Computed values

With DFT-r2SCAN, we obtain for B2 ScRu (Pm-3m) an intrinsic resistivity at 300 K of 6.7 μΩ-cm.
Calculations on body-centered cubic Li (under biaxial strain of -1.6% in the (001) plane) with DFT-r2SCAN yield a density of states N(E) averaged over approximately E$_F$ ± 0.2 eV of 0.441 states/eV per atom, a ⟨v$_F$⟩ of 9.263 10⁵ m/s, a polarization-averaged intraband plasma energy of 6.951 eV, a free-carrier plasma energy in the ab plane of 6.965 eV, an intraband plasma energy for polarisation parallel to the c axis of 6.924 eV and an orientationally averaged ρλ figure of merit of 9.681 10⁻¹⁶ Ω m². When unstrained Li (Im-3m) is measured, the plasma energy is 6.4 eV (by fitting optical data) and the plasma energy is 6.4 eV (Drude fit to optical data).
Calculations on W2Al3 (I4/mmm) with DFT-PBE yield a volume per atom of 15.7 A^3/atom.
With DFT-r2SCAN, we obtain for TiNb2CN2 (P-6m2) a bulk modulus B$_0$ of 291 GPa.
Calculations on B2 LuHg with PET-OMAD-S (machine-learned potential) yield a longitudinal sound speed in the polycrystalline material of 2.901 km s⁻¹, a polycrystalline shear wave velocity of 1.454 km s⁻¹ and a Debye temperature (elastic) of 170.4 K.
With TPSS, we obtain for HgF2 (Fm-3m) (at 3 GPa) a conduction-band effective mass of 0.30 m0.
Calculations on B2 IrAl with RPBE (remark: doubtful) yield a density of states N(E) averaged over approximately E$_F$ ± 0.2 eV of 0.257 states/eV per atom.
Calculations on hexagonal NbMoN$_2$ (P6$_3$/mmc, #194) with DFT-PBE yield a density of states N(E) averaged over approximately E$_F$ ± 0.2 eV of 0.291 states/eV per atom.
With DFT-PBEsol, we obtain for hcp Zn (P6$_3$/mmc, #194) a density of 7.552 g/cm³, a mean nearest-neighbour distance of 2.584 Å, a unit-cell parameter a of 2.584 Å, a lattice parameter c of 4.971 Å and a Zn-site bond length averaged over the 12 nearest neighbours of 2.742 Å. In experiments on it, the density is 7.133 g/cm³ (at STP) and a = 2.665, c = 4.947 Å (hcp, 298 K).
With DFT (LDA), we obtain for Mg4SnGe (P4/mmm) a volume per atom of 22.6 A^3/atom.
Calculations on fcc Zr with DFT-PBEsol yield an elastic constant C$_{44}$ of 49.00 GPa, a ν$_H$ of 0.351, a longitudinal sound speed in the polycrystalline material of 4.505 km s⁻¹, a polycrystalline shear wave velocity of 2.159 km s⁻¹ and a Debye temperature (elastic) of 256.9 K. Experimentally, Zr (P63/mmc) has a Poisson's ratio of 0.33 (298 K, crystal bar), a longitudinal speed of sound of 4.65 km/s (polycrystal, 293 K), a transverse speed of sound of 2.3 km/s and a Debye temperature of 290 K (compiled low-temperature limit).
With PW91, we obtain for hexagonal RhAl (P6$_3$/mmc, #194) (remark: doubtful) a ⟨v$_F$⟩ of 4.738 10⁵ m/s.
With DFT (LDA), we obtain for cubic PbS (Fm-3m, #225) (with the lattice vectors of PbSe) a calculated min. direct gap of 0.499 eV. Experimentally, unstrained PbS (rocksalt, Fm-3m) has a smallest direct gap of 0.41 eV (300 K).
Calculations on B1 SrO (under 9 GPa pressure) with PET-OMAD-S (machine-learned potential) yield a G$_{VRH}$ of 61.61 GPa, an aggregate Young's modulus Y (VRH) of 159.8 GPa, an elastic constant C$_{11}$ of 263.3 GPa, an elastic constant C$_{12}$ of 65.13 GPa, an elastic constant C$_{44}$ of 44.39 GPa and a ν$_H$ of 0.297. Measurements on SrO (Fm-3m) at ambient pressure find a C44 of 59.3 GPa (single crystal, 240 K) and a Poisson's ratio of 0.235 (isotropic average of measured elastic constants). Measurements on SrO (cubic, Fm-3m) at ambient pressure find a Young's modulus of 143 GPa (polycrystal, 293 K, isotropic average from single-crystal data). Measurements on SrO (rock salt, Fm-3m) at ambient pressure find a shear modulus of 58.69 GPa (single crystal, 298 K, Hill average from single-crystal constants, ultrasonic pulse) and a C11 of 160.1 GPa (single crystal). Measurements on SrO (rocksalt, Fm-3m) at ambient pressure find a C12 of 46 GPa.
With DFT (LDA), we obtain for Cs$_2$AgBiCl$_6$ double perovskite (under 2 GPa pressure) a conduction-band effective mass of 0.36 m0.
With DFT-r2SCAN, we obtain for trigonal TiMoGe (P3m1, #156) a density of states N(E) averaged over approximately E$_F$ ± 0.2 eV of 0.594 states/eV per atom, a ⟨v$_F$⟩ of 2.825 10⁵ m/s, an elastic constant C$_{11}$ of 177.3 GPa, an elastic constant C$_{12}$ of 127.5 GPa, an elastic constant C$_{13}$ of 136.6 GPa and an elastic constant C$_{33}$ of 219.5 GPa.